{"compound": "1T'-TaTe2", "space_group": "C2/m", "system": "-1.5% biaxial strain in the (100) plane", "method": "r2SCAN+D3(BJ)", "unit-cell edge length a [Å]": 14.95, "b [Å]": 3.607, "c-axis length [Å]": 9.301, "crystallographic density Dx [g/cm3]": 9.246, "mean distance to the closest neighbouring atom [Å]": 2.733, "minimum distance from Ta to its nearest neighbors [Å]": 2.662, "measured": "TaTe2 (C2/m): a = 14.76, b = 3.63, c = 9.32 Å (X-ray diffraction at room temperature, on the paper's own axes); unstrained TaTe2 (C2/m): density = 9.4 g/cm³"}
{"compound": "SnGe₄S₂Te₃", "space_group": "#107", "method": "vdW-DF", "computed minimum vertical band gap [eV]": 0.259}
{"compound": "MnGeSe₄", "space_group": "#10", "system": "AFM, alternating (100) planes", "method": "v2-sregTM", "mean density of states in a window of roughly ±0.4 eV centred on EF [states/eV per atom]": 0.329, "largest atomic spin magnetic moment [Bohr magnetons]": 2.828}
{"compound": "CuTcF₆", "space_group": "#148", "method": "r²SCAN", "remark": "doubtful: the average over energy may be far from the value at the Fermi level itself, and can even change the other way", "mean density of states in a window of roughly ±0.2 eV centred on EF [states/eV per atom]": 1.490}
{"compound": "BaSb", "space_group": "#187", "method": "r²SCAN", "heat of formation [eV/atom]": -1.21}
{"compound": "CaGe₂P₂", "space_group": "#166", "system": "(0001) biaxial strain, ε = -0.8%", "method": "PBEsol", "mean density of states in a window of roughly ±0.2 eV centred on EF [states/eV per atom]": 0.098, "E_strained − E_unstrained [meV atom⁻¹]": 1.341, "average in-plane stress (σxx + σyy)/2 (tensile > 0) [GPa]": -1.247}
{"compound": "BiAlPt₂ZrHf", "space_group": "#82", "system": "uniaxial [001] strain of +1%", "method": "r²SCAN", "directional harmonic mean hole mass ⟨1/mh*⟩⁻¹ [m₀]": 0.542, "E_strained − E_unstrained [meV atom⁻¹]": 0.952, "uniaxial tensile stress (negative in compression) [GPa]": 1.433}
{"compound": "ZnPt", "space_group": "#59", "system": "at the lattice parameters of PtAg", "method": "PET-OMAD-S (machine-learned potential)", "Voigt–Reuss–Hill shear modulus [GPa]": 32.52, "aggregate Young's modulus Y (VRH) [GPa]": 88.96, "νH": 0.368, "longitudinal sound velocity vl (polycrystalline) [km s⁻¹]": 3.367, "transverse elastic wave velocity in the polycrystal [km s⁻¹]": 1.540, "elastic Debye temperature θD [K]": 206.0}